Calculations on orthorhombic BiSTe2 (#63) with r2SCAN+rVV10 yield a volume of 27.9 Å³/atom.
Calculations on monoclinic Na2O4SnZn (#7) with r2SCAN+rVV10 yield a volume of 14.3 Å³/atom.
With rev-vdW-DF2, we obtain for tetragonal SrTe2Tl2 (#129) a volume of 35.2 Å³/atom.
Measurements on LaBO3 (P21/m) find a volume of 12.86 Å³/atom (diffraction). Calculations on H-lanthanum borate (#11) with DFT-r2SCAN yield a volume of 12.9 Å³/atom.
Calculations on tetragonal BaCd4Na2 (#139) with DFT-r2SCAN yield a volume of 27.7 Å³/atom.
Calculations on ZnBe3Se4 (I-42m) with DFT-HSE06 yield a volume of 18.4 Å³/atom.
Calculations on CaCo6O12 (P-1) with r2SCAN+U yield a volume of 11.8 Å³/atom.
With DFT-r2SCAN, we obtain for cubic BiCl6InRb (#216) a volume of 34.4 Å³/atom.
Calculations on TaNi2Pt (Pmn21) with DFT-r2SCAN yield a volume of 13.2 Å³/atom.
Calculations on hexagonal HLuPt (#194) with r2SCAN+rVV10 yield a volume of 15.0 Å³/atom.
Calculations on ZnGa2SnP4 (I-42m) with HSE06+D3 yield a volume of 20.8 Å³/atom.
Calculations on Mn3CoNi2 (P-3m1) with DFT-r2SCAN yield a volume of 12.1 Å³/atom.
Calculations on hexagonal Al3Cu9Ge (#176) with DFT-r2SCAN yield a volume of 12.4 Å³/atom.
With r2SCAN+rVV10, we obtain for tetragonal BiLi3Te (#129) a volume of 23.4 Å³/atom.
With r2SCAN+U+rVV10, we obtain for Co3Si2O5Cl4 (P31m) a volume of 14.8 Å³/atom.
With r2SCAN+rVV10, we obtain for orthorhombic As2MgZn (#29) a volume of 20.4 Å³/atom.